Simulation summary

## tetragonal Ti$_5$Se$_4$ (I4/m), substitutional In on the Ti site ($\mathrm{In_{Ti}}$) (12-fold site), 1 in every 15 substituted
DFT-r2SCAN results
cell length a: 9.796 Å
unit-cell edge length c: 3.439 Å
⟨d⟩ from the doped site to its 12 NNs: 2.891 Å
change in cell volume per atom: 0.755 %

## hexagonal Rh$_3$Sn (P6$_3$/mmc), neutral antisite Rh on the Sn sublattice ($\mathrm{Rh_{Sn}}$), 24-atom host supercell, Sn-rich regime
DFT-PBEsol results
defect formation energy: 1.91 eV

## Hf4Mn2Fe3Co3 (P-1)
DFT-HSE06 results
remark: doubtful: it includes the strain energy of another functional's geometry
formation energy referenced to the R$\bar{3}$m phases of Hf$_2$MnCo$_3$ and Hf$_2$MnFe$_3$: -10.58 meV per atom

## Sc4TiIr5 (P4/mmm)
DFT-PBEsol results
remark: doubtful
average DOS within approximately ±0.2 eV of the Fermi level: 0.434 states/eV per atom

## CrRh4Ga3 (R-3m), neutral Ga-on-Rh antisite (8-fold site), 32-atom cell, from the pure elements
r²SCAN+rVV10 results
defect formation energy: 2.12 eV

## rhombohedral SrPuO$_4$ (R$\bar{3}$m)
DFT-HSE06 results
remark: doubtful
computed bandgap energy: 0.00 eV

## monoclinic InGa$_3$AsSb$_3$ (Pm), substitutional Te on the Sb site ($\mathrm{Te_{Sb}}$) (site 2 of 3), 1 in every 12 substituted
DFT-PBEsol results
average DOS within approximately ±0.4 eV of the Fermi level: 0.203 states/eV per atom

## hexagonal ScPt$_5$ (P6/mmm)
SCAN results
remark: doubtful: it includes the strain energy of another functional's geometry
E$_f$: -0.62 eV per atom

## HgZn2Se3 (Cc)
DFT-PBEsol results
remark: without LO-TO splitting
top zone-centre optical mode: 222 1/cm

## rhombohedral Ag$_2$Cu$_3$ (10$\bar{1}$1) (R$\bar{3}$m), 7.0 Å thin film
vdW-DF-cx results
remark: doubtful: it includes the strain energy of another functional's geometry
surface formation energy: 1.63 J m⁻²

## orthorhombic Y$_2$Pt$_5$Cu$_5$ (Pmmm), neutral H interstitial ($\mathrm{H_{i}}$), relative to the pure elements, supercell of 24 atoms
DFT-HSE06 results
remark: doubtful: it includes the strain energy of another functional's geometry
defect formation energy: 0.35 eV

## tetragonal CuTiGe (I4/mmm)
DFT (LDA) results
E$_f$: -0.52 eV per atom

## monoclinic HfTiGe$_4$ (C2/m), substitutional Ta on the Ti site ($\mathrm{Ta_{Ti}}$), 1 in every 6 substituted
vdW-DF3-opt1 results
remark: doubtful: it includes the strain energy of another functional's geometry
substitution energy E$_{sub}$: 0.32 eV

## XA-type Mn$_2$CoGa, substitutional Cd on the Mn site ($\mathrm{Cd_{Mn}}$) (next to 4 Co and 4 Mn), 1 in every 16 substituted
DFT-r2SCAN results
remark: doubtful
substitution energy E$_{sub}$: 1.18 eV

## tetragonal Ga$_3$NP$_2$ (I$\bar{4}$m2), neutral P vacancy ($\mathrm{V_{P}}$), relative to the pure elements, supercell of 30 atoms
DFT-r2SCAN results
defect formation energy: 2.60 eV

## orthorhombic Al$_4$P$_2$AsSb (Amm2), substitutional Se on the As site ($\mathrm{Se_{As}}$), 1 in every 6 substituted
r²SCAN+rVV10 results
remark: doubtful
substitution energy E$_{sub}$: 0.35 eV

## MoPd7 (I4/mmm)
SevenNet-l3i5 (machine-learned potential) results
second-order elastic constant C$_{44}$: 75.85 GPa
Poisson's ratio (Voigt–Reuss–Hill average): 0.356
isotropic aggregate V$_P$: 4.575 km s⁻¹
v$_t$ (polycrystal): 2.163 km s⁻¹
elastic Debye temperature θ$_D$: 291.1 K

## rhombohedral Ca$_3$Pd$_8$Au (R3m), substitutional Zn on the Au site ($\mathrm{Zn_{Au}}$), 1 in every 4 substituted
DFT-r2SCAN results
substitution energy E$_{sub}$: -0.01 eV

## hexagonal CoSn (10$\bar{1}$0) (P6$_3$/mmc), 13.3 Å thin film
DFT-HSE06 results
computed bandgap energy: 0.00 eV
experiment: bulk CoSn (P6/mmm): band gap 0 eV (metallic, no gap)

## tetragonal La$_4$CoBi$_2$ (1 0 0) (I4/mmm), 12.4 Å thin film
DFT-HSE06 results
computed bandgap energy: 0.00 eV

## monoclinic Cd$_3$Zn$_4$O$_7$ (Cm), substitutional Ni on the Zn site ($\mathrm{Ni_{Zn}}$) (site 4 of 4), 1 in every 8 substituted
DFT-HSE06 results
computed maximum gap around the Fermi energy: 1.060 eV
computed energy of the lowest unoccupied state relative to the highest occupied state: 1.060 eV
total spin moment per cell: 2 Bohr magnetons
highest spin moment of any atom: 1.702 Bohr magnetons

## rhombohedral Hf$_2$AsP (R$\bar{3}$m), substitutional W on the Hf site ($\mathrm{W_{Hf}}$), 1 in every 32 substituted
AM05 results
average DOS within approximately ±0.4 eV of the Fermi level: 0.401 states/eV per atom

## AuSnAs (C2), (100) surface, 13.3 Å film
DFT-r2SCAN results
average nearest-neighbor distance ⟨d$_{NN}$⟩: 2.551 Å
separation of the film's two opposite outermost atomic planes: 11.71 Å
shortest interatomic distance: 2.467 Å

## tetragonal Sr$_2$Zn$_3$SnGe$_4$ (P$\bar{4}$m2)
DFT-HSE06 results
average DOS within approximately ±0.4 eV of the Fermi level: 0.163 states/eV per atom